Q: What does r2SCAN+D4 give for a nanosheet of Sb$_{2}$S$_{2}$Te [R$\bar{3}$m, no. 166] (N = 3 layers)?
A: The calculated minimum direct band gap is 1.114 eV.

Task: estimate the HSE06 result for Cd substituting for V in ZnV2O4 [I41/amd] (1 in 8) (remark: not the ground state).
Answer: ΔE$_{sub}$ 4.59 eV

Task: estimate the revTPSS result for In substituting for Pb in Ag5Pb2O6 [P-31m] (1 in 4).
Answer: N(E) within ~0.4 eV of E$_{F}$ 0.072 states/eV per atom

Task: estimate the LDA result for Ta substituting for W (next to 6 Mo and 2 W) in W2Mo [C2/m] (1 in 16) (remark: doubtful: it includes the strain energy of another functional's geometry).
Answer: ΔE$_{sub}$ -0.55 eV

Task: estimate the optPBE-vdW result for the ordered Ga$_{0.8}$Al$_{0.2}$As$_{0.8}$Sb$_{0.2}$ (11$\bar{2}$0) surface [R3m, no. 160] (thickness t = 4.1 Å).
Answer: calculated minimum direct band gap 1.703 eV

Q: What does r2SCAN+rVV10 give for a nanosheet of CoSb$_{2}$O$_{3}$Br$_{2}$ [P$\bar{1}$, no. 2] (N = 2 layers) (remark: not the ground state; doubtful)?
A: The electron effective mass m* is 2.85 mₑ.

Task: estimate the BEEF-vdW result for a (010)-oriented surface of La$_{2}$Fe$_{2}$Al$_{2}$C (lanthanum iron aluminum carbide) [C2/m, no. 12] (thickness t = 4.2 Å) (remark: doubtful: it includes the strain energy of another functional's geometry).
Answer: surface energy γ 1.43 J m⁻²

Q: What does MACE-MPA-0 (machine-learned potential) give for the point defect Rh$_{Cu}$ in SrCu$_{2}$O$_{2}$ (strontium copper oxide) [I4$_{1}$/amd, no. 141] (1 out of 12)?
A: The ΔE$_{sub}$ is 1.05 eV.

Q: What does PBEsol give for a (110)-oriented surface of Ru$_{3}$B (ruthenium boride) [Cmcm, no. 63] (thickness t = 8.0 Å)?
A: The surface energy γ is 3.76 J m⁻².

Q: What does LAK give for Mg6Y6PdPtAg2Al2 [P-6]?
A: The N(E) within ~0.4 eV of E$_{F}$ is 0.647 states/eV per atom.

Task: estimate the PBEsol result for Ti substituting for Sc in ScS [P63/mmc] (1 in 18).
Answer: ΔE$_{sub}$ 1.02 eV

Q: What does r2SCAN+SOC give for a (001) thin film of scandium arsenide (about 14 Å thick, with lutetium in place of the outermost scandium)?
A: The N(E) within ~0.2 eV of E$_{F}$ is 0.103 states/eV per atom.

Task: estimate the rMS-RPBEl result for Sr$_{3}$Pd$_{4}$Sb$_{4}$ (strontium palladium antimonide) [Pmmm, no. 47].
Answer: N(E) within ~0.4 eV of E$_{F}$ 0.334 states/eV per atom

Q: What does rVV10 give for PdSe$_{6}$I$_{2}$ [P$\bar{1}$, no. 2]?
A: The direction-averaged hole mass m$_{h}$ (harmonic mean) is 0.886 mₑ.

Task: estimate the r2SCAN result for a neutral Zn-on-Al antisite in Y2ZnAl [Fm-3m] (32-atom cell).
Answer: N(E) within ~0.4 eV of E$_{F}$ 0.597 states/eV per atom

Q: What does PBEsol give for the sodium chromate (100) surface [I$\bar{4}$2m, no. 121] (thickness t = 11.0 Å)?
A: The surface energy γ is 0.27 J m⁻².

Task: estimate the vdW-DF2 result for magnesium silicide [Pnma, no. 62] (remark: doubtful: it includes the strain energy of another functional's geometry).
Answer: E$_{form}$ -0.06 eV atom⁻¹
As measured, Mg2Si (Fm-3m) has a formation enthalpy of -67 kJ/mol.

Task: estimate the PBEsol result for the neutral point defect V$_{Pb}$ (next to 1 S and 3 Te) in Pb$_{3}$Cd$_{5}$S$_{6}$Te$_{2}$ [Cm, no. 8] (32-atom cell, chemical potentials of the pure elements).
Answer: ΔE$_{f}$ 1.15 eV

Q: What does LDA+SOC give for the (111) surface of UIr3 [Pm-3m] (6.9 Å film)?
A: The surface energy γ is 2.58 J m⁻².

Task: estimate the HSE06 result for the (110) surface of Sc4Zr5 [I4/mmm] (20.2 Å film) (remark: doubtful: it includes the strain energy of another functional's geometry).
Answer: surface energy γ 1.13 J m⁻²

Q: What does r2SCAN give for Ca$_{2}$ZnNBi [P4/mmm, no. 123]?
A: The N(E) within ~0.4 eV of E$_{F}$ is 0.121 states/eV per atom.

Q: What does r2SCAN give for the ordered Sn$_{0.5}$Ge$_{0.5}$ (10$\bar{1}$0) surface [P6$_{3}$mc, no. 186] (7.5 Å layer with hydrogen surface passivation)?
A: The valence band maximum below the vacuum level is 4.65 eV.

Task: estimate the r2SCAN result for Hf$_{2}$TiSnS$_{8}$ (hafnium titanium tin sulfide) [C2/m, no. 12].
Answer: direction-averaged hole mass m$_{h}$ (harmonic mean) 0.887 mₑ

Task: estimate the r2SCAN+SOC result for a (001)-oriented surface of Sr-La-In compound SrLa$_{5}$In$_{6}$ [Immm, no. 71] (thickness t = 8.3 Å).
Answer: work function Φ 3.33 eV

Task: estimate the PET-OMat-S (machine-learned potential) result for a (001)-oriented surface of Ni-Cu compound NiCu [C2/m, no. 12] (thickness t = 11.5 Å).
Answer: surface energy γ 2.17 J m⁻²

Q: What does r2SCAN give for a neutral Al vacancy (site 4 of 4) in Sc3HfAl8 [Cm] (36-atom cell)?
A: The average outward displacement of the defect's nearest neighbors is -0.117 angstrom and the largest host-atom relaxation distance is 0.175 angstrom.

Task: estimate the r2SCAN+rVV10 result for a nanosheet of simple hexagonal graphite (carbon) (N = 2 layers).
Answer: calculated energy band gap 0.00 eV
As measured, C (graphene) has a band gap of 0.5 eV (monolayer, film, epitaxial layer periodically bonded to SiC substrate, grown at 1360 C; not free-standing graphene, angle-resolved photoemission).

Task: estimate the optB88-vdW result for the (110) surface of SnPtGe [F-43m] (6.6 Å film).
Answer: work function Φ 4.43 eV

Task: estimate the r2SCAN+D3(BJ)-ATM result for the potassium hexafluoroarsenate (11$\bar{2}$0) surface [R$\bar{3}$m, no. 166] (thickness t = 7.5 Å).
Answer: CBM depth below vacuum 3.36 eV

Q: What does BLYP give for a (110)-oriented surface of Mg-Sc-Ni compound Mg$_{3}$ScNi$_{4}$ [P4/mmm, no. 123] (thickness t = 4.4 Å) (remark: doubtful: it includes the strain energy of another functional's geometry)?
A: The surface energy γ is 1.06 J m⁻².

Q: What does HSE06 give for the neutral point defect V$_{Hf}$ in Hf-Fe-Pt compound HfFe$_{4}$Pt [F$\bar{4}$3m, no. 216] (24-atom cell, chemical potentials of the pure elements) (remark: doubtful: it includes the strain energy of another functional's geometry)?
A: The ΔE$_{f}$ is 3.43 eV.

Task: estimate the SCAN+rVV10 result for the point defect Os$_{Ru}$ in half-Heusler VRuSb (1 out of 8).
Answer: ΔE$_{sub}$ 0.38 eV